DFT results

Compound, Symmetry, Theory, Result, measured
CsSn2Br5, I4/mcm, r²SCAN+rVV10, computed lowest direct bandgap 2.82 eV, "optical gap = 3.3 eV (powder, diffuse reflectance)"
NaV6S8, P2, r2SCAN, formation enthalpy -1.27 eV per atom, -